DFT results

According to DFT (LDA), CsCl-type RhIn in Pm-3m has an incompressibility of 194 GPa.
At the PBE+D3(BJ) level, W3NbS7Se in P3m1 shows a ρ_calc of 7.321 g cm⁻³, a mean distance to the closest neighbouring atom of 2.432 angstrom, a lattice constant a of 3.204 angstrom, a c-axis lattice parameter of 24.19 angstrom and a mean distance between the niobium site and the 6 closest atoms of 2.444 angstrom.
According to MACE-MPA-0 (machine-learned potential), Mg4TiSiO8 in F-43m has a polycrystalline shear modulus in the Voigt-Reuss-Hill approximation of 90.31 GPa, an E_VRH of 228.2 GPa, a C11 of 265.8 GPa, a C12 of 108.2 GPa, a C44 of 98.92 GPa and a VRH Poisson's ratio of 0.263.
At the PET-OMat-S+D3(BJ) (machine-learned potential) level, Cs2NaYCl6 in Fm-3m shows a V/N of 30.8 A^3/atom. As measured, it has a volume of 30.97 Å³/atom (diffraction).
At the DFT-PBE level, RuCo5Ni in Cm shows a V/N of 11.4 A^3/atom.
According to DFT (LDA), Zr3MoN2 in Imm2 has a ρ_calc of 7.482 g cm⁻³, a mean distance to the closest neighbouring atom of 2.130 angstrom, a lattice constant a of 4.266 angstrom, a b-axis lattice constant of 4.531 angstrom, a c-axis lattice parameter of 9.131 angstrom and a mean distance between the zirconium site and the 3 closest atoms of 2.203 angstrom.
According to DFT-PBEsol, WTa2N3 in P-6m2 (on the lattice of WMo2N3) has a mean distance to the closest neighbouring atom of 2.169 angstrom and a mean distance between the tantalum site and the 6 closest atoms of 2.183 angstrom.
According to DFT-PBEsol, a 2D form of InS has a CBM effective mass of 0.24 mₑ.